Computed values

Formula, Space group, System, measured, Functional, Remark, Highest optical phonon frequency at Γ [1/cm]
dolomite MgCaC2O6, -, -1.2% biaxial strain in the (0001) plane, "unstrained MgCaC2O6 (R-3): highest zone-centre phonon 1441 cm⁻¹ (295 K, Raman)", DFT (PBEsol), without LO-TO splitting, 1450
ZnMgO2, P-4m2, +1.5% biaxial strain in the (001) plane, -, r2SCAN meta-GGA, without LO-TO splitting, 540
NbMo2CN2, P3m1, -, -, PET-OMAD-S (machine-learned potential), without LO-TO splitting, 680
Nb2Cs2I3Br3, Amm2, +0.5% biaxial strain in the (001) plane, -, SevenNet-l3i5 (machine-learned potential), without LO-TO splitting, 274
InAg, P4/mmm, "+3.6% biaxial strain in the (001) plane, other dimensions held", -, DFT (PBE), without LO-TO splitting, 105
Ga2In3AsN6, P3m1, -, -, PET-OMAD-S (machine-learned potential), without LO-TO splitting, 670
half-Heusler TiCoAs, F-43m, +4.5% shear strain between [001] and [110], -, PET-OMAD-S (machine-learned potential), without LO-TO splitting, 291
anatase TiO2, I41/amd, +3% biaxial strain in the (001) plane, "unstrained TiO2 (anatase, I41/amd): highest zone-centre phonon 639 cm⁻¹ (powder, Raman)", DFT (PBEsol), without LO-TO splitting, 556
NiPtV2Si2, R3m, -, -, PET-OMat-S (machine-learned potential), without LO-TO splitting, 333
Sr2RbAsI2, P-6m2, -, -, DFT (PBEsol), without LO-TO splitting, 169
GaInCdS4, P222, -, -, PBEsol+D3(BJ), without LO-TO splitting, 343
HgCdS2, P-4m2, +2.25% shear strain between [110] and [001], -, PBE+D3(BJ), without LO-TO splitting, 277
rock-salt BaSe, -, -, highest zone-centre phonon 100 cm⁻¹ (infrared reflection TO mode), r2SCAN meta-GGA, without LO-TO splitting, 107
Ti2CO2, I-4m2, at 2 GPa, -, DFT (PBE), without LO-TO splitting, 725
RuSi2, Fm-3m, on the lattice of CoSi2, -, DFT-LDA, without LO-TO splitting, 409
CrBaSTe, Pmm2, -, -, PET-OMat-S (machine-learned potential), without LO-TO splitting, 315